Calculated properties

Crystal	Symmetry	Method	Remark	Result	experimental value
HgCdC₄N₄S₄	I-4	DFT-PBEsol	-	highest zone-centre vibration of the computed cell 2163 cm⁻¹	-
AuCN	P6mm	r2SCAN+D3(BJ)	without LO-TO splitting	top optical phonon 2308 cm-1	highest zone-centre phonon 2236 cm⁻¹ (powder, infrared spectroscopy)
ordered ZrW₀.₅Mo₀.₅	P4mm	PBEsol+DMFT	-	largest lasting moment of a d shell in the paramagnet 0.097 μB; largest instantaneous moment of a d shell 1.728 μB; mass enhancement of the quasiparticles 1.018	-
anti-Ruddlesden-Popper Ca4Sb2O	I4/mmm	SG4	-	volume 25 Å³/atom	volume 25.53 Å³/atom (diffraction)
Rb2TiCl2Br4	C2/m	DFT-PBEsol	-	lowest optical phonon at the zone centre (negative if imaginary) 20.03 cm⁻¹; mean electronic relative permittivity 4.137; long-wavelength refractive index (mean over directions) 2.034	-
MnCaSe₂O₈	C2/m	DFT-HSE06	-	net moment 0.4 μB/atom	-
Zn₂HgCdTe₂Se₂	Cm	DFT (LDA)	doubtful: it includes the strain energy of another functional's geometry	energy of mixing from CdHgZn2Te4 and CdHgZn2Se4 in the Cm structure 11.95 meV/atom	-
ordered In₀.₇₅Ga₀.₂₅Sb	I-42m	DFT-HSE06	-	energy of formation -0.2 eV/atom	-
NiAgScMg	F-43m	SOGGA	-	volume 16 Å³/atom	-
W₃Al₂Ta	P4/mmm	TPSS	-	calculated band gap 0.0 eV	-
SrIrO6I	P312	DFT-HSE06	-	density 6.561 g/cm³; mean distance to the nearest neighbour 1.989 Å; lattice constant a 5.234 Å; lattice constant c 5.363 Å; mean distance from the Ir site to its 6 nearest neighbours 2.033 Å	-
Ga₃Ti₂B	Imm2	r2SCAN+D3(BJ)	-	density of states within about 0.4 eV of the Fermi level 0.299 states/eV per atom	-